Calculated properties

CaAuO2 (space group C2/m) by r2SCAN -> formation energy -1.74 eV atom⁻¹
InGa3AlAs2Sb3 (space group Cm), pressurized to 3 GPa by GLLB-SC -> theoretical min. direct gap 0.789 eV
SrMgCu2 (space group R-3m) by MACE-MPA-0 (machine-learned potential) -> formation energy -0.09 eV atom⁻¹
KLiO (space group Cmce) by evGW0@r2SCAN -> theoretical electronic band gap 5.06 eV
InSbS3 (space group Cmc21), +1.2% [010] uniaxial strain by PBEsol+D3(BJ) -> volume 22.3 Å3/atom
ScSb2O4Cl (space group P4/mmm) by SCAN+rVV10 -> hole effective mass (harmonic mean over directions) 0.706 m_0
Ca3Ga2O6 (space group I4/mmm), pressurized to 6 GPa by r2SCAN+D3(BJ)-ATM -> theoretical electronic band gap 2.50 eV
In4Pd4BiSb3 (space group P-43m) by HSE06 -> lowest zone-centre optic mode frequency (negative when imaginary) 57.48 cm-1
Ni2Cu3Al2 (space group C2/m) by AM05 (remark: doubtful: it includes the strain energy of another functional's geometry) -> formation energy -0.32 eV atom⁻¹
Na3WO3F3 (space group R3) by PET-OMat-S+D3(BJ) (machine-learned potential) -> G_Hill 25.78 GPa, E_VRH 66.10 GPa, second-order elastic constant C11 92.26 GPa, second-order elastic constant C12 39.25 GPa, second-order elastic constant C13 32.53 GPa, second-order elastic constant C33 68.49 GPa
1T-niobium diselenide by HSE06+D3(BJ) -> volume 19.9 Å3/atom [measured: NbSe2 (P-6m2): volume 21.56 Å³/atom (diffraction)]
SnZnS2 (space group R3m), pressurized to 1 GPa by r2SCAN+rVV10 -> length of lattice vector a 3.797 Å, c-axis lattice parameter 22.76 Å, density 4.351 g/cm3, mean distance to the closest neighbouring atom 2.412 Å, mean distance between the sulfur site and the 3 closest atoms 2.412 Å
Mg2Nb2Ti (space group I4/mmm), using the Mg2Hf2Ti cell parameters by HSE06 -> theoretical electronic band gap 0.00 eV
H2InI2Br3 (space group P1) by rVV10 -> bulk elastic modulus 9 GPa
Ge3P4 (space group Fd-3m) by optB86b-vdW -> DOS within ~0.4 eV of E_F 0.489 states/eV per atom
PdCu5 (space group P-62m) by HSE06 -> volume 12.6 Å3/atom
ZrCo2P2 (space group P-3m1) by HSE06 -> volume 13.6 Å3/atom
Mg2Zn2SSe3 (space group P3m1), -2% [11-20] uniaxial strain by HSE06 -> theoretical min. direct gap 2.632 eV
BaBi2ZrO6 (space group R-3) by PBEsol -> volume 17.2 Å3/atom
Al5N2P2As (space group R3m), -3% axial strain along [1-100] at fixed cross-section by r2SCAN -> lowest zone-centre optic mode frequency (negative when imaginary) 57.14 cm-1
InGa3PAs3 (space group P3m1) by MS-B86bl (remark: doubtful: it includes the strain energy of another functional's geometry) -> formation energy -0.28 eV atom⁻¹
In3PSb2 (space group P3m1) by TASK -> DOS within ~0.2 eV of E_F 0.021 states/eV per atom
CaCuO2 (space group P4/mmm), -1.6% (110) biaxial strain by WC -> theoretical electronic band gap 0.00 eV [measured: unstrained CaCuO2 (P4/mmm): band gap 1.5 eV]
GePb2Si2C4Sn (space group P1), +0.5% [001] uniaxial strain by HSE06 -> volume 16.0 Å3/atom